DFT results

formula	space group	system	measured	method	remark	result
BAs	P63/mmc	+1% biaxial strain in the (0001) plane	unstrained BAs (zinc blende, F-43m): highest zone-centre phonon 698 cm⁻¹ (single crystal, 294 K, Raman spectroscopy)	rev-vdW-DF2	without LO-TO splitting	top optical phonon 781 cm⁻¹
MoSeTe	P-6m2	-	-	optB88-vdW	-	lowest optical phonon at the zone centre (negative if imaginary) 19.94 cm⁻¹
NbN	I41md	-	NbN (Fm-3m): band gap 0 eV (a metal, no gap)	HSE06 hybrid DFT	-	calculated band gap 0.9 eV
BaSc2HfO6	R32	-	-	DFT-LDA	-	calculated smallest direct gap 2.667 eV
NbTi3Si3Ge	Pm	[010]–[001] shear strain: +4.5%	-	GGA-PBEsol	-	density of states within about 0.2 eV of the Fermi level 0.598 states/eV per atom; energy relative to the unstrained cell 16.33 meV/atom; shear stress 7.816 GPa
In2AlP2As	P3m1	-	-	PET-MAD-S 1.6 (machine-learned potential)	-	shear modulus (Hill average) 31.99 GPa; Young's modulus (Hill average) 82.66 GPa; elastic constant C11 113.8 GPa; elastic constant C12 45.57 GPa; elastic constant C13 36.87 GPa; elastic constant C33 129.9 GPa
LaCrGe3	P63/mmc	+3% (11-20) biaxial strain	unstrained LaCrGe3 (hexagonal, P63/mmc): saturation moment per atom 0.24 μB (magnetization)	GGA-PBEsol	-	net moment 0.3 μB per atom
ordered Hg0.375Zn0.625S	P3m1	+2% (0001) biaxial strain	-	AM05	-	calculated band gap 0.7 eV
Ti5CN4	Immm	[001] axis strained uniaxially by -0.8%	-	CHGNet 0.3.0 (machine-learned potential)	-	energy relative to the unstrained cell 0.420 meV/atom; uniaxial stress, positive in tension -1.731 GPa
SrTlMn2F7	Imma	-	-	r2SCAN meta-GGA	-	largest spin moment on one atom 4.620 μB
rock-salt PbTe	Fm-3m	+1% uniaxial strain along [001]	unstrained PbTe (rocksalt, Fm-3m): highest zone-centre phonon 25.81 cm⁻¹ (single crystal, 100 K, inelastic neutron scattering)	PET-MAD-S 1.6 (machine-learned potential)	without LO-TO splitting	top optical phonon 35 cm⁻¹
MnTiO3	R3c	-	MnTiO3 (R-3): volume 10.89 Å³/atom (diffraction)	rigid-ion Morse (force field)	-	volume 11 Å³ per atom
Ba2ZrNbO6	P4/mmm	-	-	SevenNet-l3i5 (machine-learned potential)	-	shear modulus (Hill average) 76.29 GPa; Young's modulus (Hill average) 195.8 GPa; elastic constant C11 284.2 GPa; elastic constant C12 86.27 GPa; elastic constant C13 84.12 GPa; elastic constant C33 276.7 GPa
Sn2ZrTiO6	Pmm2	-1.5% uniaxial strain along [010]	-	r2SCAN meta-GGA	-	longest distance from O to its first shell of neighbours 2.105 Å; mean transverse strain 0.739 %
ordered W0.5Mo0.5S2	-	2D sheet, +1.5% uniaxial strain along the shortest lattice vector	-	GFN1-xTB (tight binding)	-	hole mass (harmonic mean over directions) 1.108 m_e; energy relative to the unstrained cell 1.976 meV/atom; uniaxial stress, positive in tension 1.358 N/m
In3P2As	Imm2	-	-	GGA-PBE	-	bulk modulus 55 GPa
Al2PAs	R3m	+1.2% biaxial strain in the (0001) plane	-	GGA-PBE	-	lowest optical phonon at the zone centre (negative if imaginary) 93.50 cm⁻¹
MgHgAsBr	P3m1	-	-	HSE06 hybrid DFT	-	calculated smallest direct gap 0.624 eV
D022 VPd3	-	+1.2% (001) biaxial strain	-	GGA-PBE	-	density of states within about 0.2 eV of the Fermi level 0.816 states/eV per atom; mean Fermi velocity 2.910 10⁵ m/s; spin polarisation near the Fermi level 29.83 %; largest spin moment on one atom 0.484 μB
Pb2SnTiO6	P4/mmm	pressurized to 3 GPa	-	DFT-LDA	-	volume 12 Å³ per atom
SrTi2ZrO6	P4/mmm	-	-	MACE-MPA-0 (machine-learned potential)	-	volume 12 Å³ per atom
Sb2RuCoO6	P4mm	-	-	rev-vdW-DF2	-	net moment 0.3 μB per atom
KBC7	Amm2	-	-	PET-OMAD-S (machine-learned potential)	-	energy of formation -0.1 eV per atom
Al	Fm-3m	-	-	r2SCAN meta-GGA	-	density of states within about 0.2 eV of the Fermi level 0.357 states/eV per atom; mean Fermi velocity 15.25 10⁵ m/s